First-principles data

formula & space group & case & expt. & method & remark & result \\
\hline
AlGaAg$_2$O$_4$ & C2/m, monoclinic & at 15 GPa & - & DFT-PBEsol & - & directionally averaged hole effective mass (harmonic mean) 1.091 m_0 \\
CdF$_2$ & - & freestanding sheet & - & HSE06@PBE & - & E$_{vac}$ − E$_{VBM}$ 10.34 eV \\
ordered Sn$_{0.25}$Ge$_{0.75}$Se & Pm, monoclinic & - & - & rev-vdW-DF2 & - & atomic volume 24.5 Å3/atom \\
SnAgCa$_2$ & Amm2, orthorhombic & +2.4% biaxial strain in the (100) plane, other dimensions held & - & DFT-PBEsol & - & energy relative to the unstrained structure 7.230 meV per atom; mean in-plane stress (negative in compression) 1.875 GPa \\
TiSi3O8 & P-4m2 & +2% uniaxial strain along [001], other dimensions held & - & PBEsol+D3(BJ)-ATM & - & effective mass of electrons 3.38 m_0 \\
Ni$_4$WNb$_3$Si$_4$ & Pm, monoclinic & -2.4% biaxial strain in the (001) plane & - & DFT-PBEsol & - & calculated energy gap 0.00 eV \\
InP & P63mc & on the lattice of InAs & unstrained InP (F-43m): Poisson's ratio = 0.36; unstrained InP (zincblende, F-43m): longitudinal speed of sound = 5.13 km/s (300 K), transverse speed of sound = 3.1 km/s (300 K), Debye temperature = 321 K (300 K) & DFT-PBE & doubtful & elastic stiffness coefficient c$_{44}$ 23.23 GPa; isotropic Poisson ratio (VRH) 0.176; speed of sound (longitudinal, polycrystalline) 4.095 km/s; polycrystalline shear wave velocity 2.567 km/s; Θ$_D$ (elastic) 271.9 K \\
BaCaTi2O6 & Amm2 & - & - & DFT-r2SCAN & - & heat of formation -3.40 eV per atom \\
ordered Hf$_{0.5}$Ti$_{0.5}$Si & Pmn2$_1$, orthorhombic & -1% uniaxial strain along [100] & - & DFT-PBEsol & - & longest Hf–neighbour distance in the first coordination sphere 2.902 Å; average transverse strain 0.301 % \\
ordered CdTe$_{0.5}$Se$_{0.5}$ & Cm, monoclinic & +3% uniaxial strain along [010] & - & DFT-r2SCAN & - & atomic volume 32.2 Å3/atom \\
rutile NbO$_2$ & - & - & NbO2 (I41/a): volume = 11.72 Å³/atom (diffraction) & MACE-MPA-0 (machine-learned potential) & - & atomic volume 12.2 Å3/atom \\
GaInO$_3$ & R32, rhombohedral & -2.4% biaxial strain in the (0001) plane & - & RPBE & - & energy relative to the unstrained structure 14.79 meV per atom; mean in-plane stress (negative in compression) -8.356 GPa \\
OsSb2 & Pnnm & - & - & DFT-PBEsol & without LO-TO splitting & highest phonon wavenumber at q = 0 (without LO–TO splitting) 234 cm⁻¹ \\
B2 W$_{0.5}$Mo$_{0.5}$ & - & - & - & DFT-r2SCAN & - & mean density of states in a window of roughly ±0.2 eV centred on E$_F$ 0.472 states/eV per atom; mean carrier speed at the Fermi energy 6.458 10⁵ m/s \\
ordered AlAs$_{0.5}$Sb$_{0.5}$ & P3m1, trigonal & - & - & DFT-r2SCAN & - & lowest optical phonon frequency at Γ (imaginary shown as negative) 61.69 cm⁻¹ \\
CdTe & - & +1% uniaxial strain along [111], other dimensions held & - & WC & - & energy relative to the unstrained structure 0.674 meV per atom; uniaxial stress (tension positive) 0.681 GPa \\